Benchmark for Na2ZnGeO4 (Pc)

### Volume
| source | value | notes |
|---|---|---|
| PBE | 13.85 Å³/atom | calculated |
| r²SCAN+rVV10 | 13.06 Å³/atom | calculated |
| HSE06 | 13.39 Å³/atom | calculated |
| r²SCANh | 13.14 Å³/atom | calculated |
| the RPA on the volume (on PBEsol's orbitals) | 13.33 Å³/atom | calculated |
| r²SCAN | 13.23 Å³/atom | calculated |
| expt. | 13.26 Å³/atom | diffraction |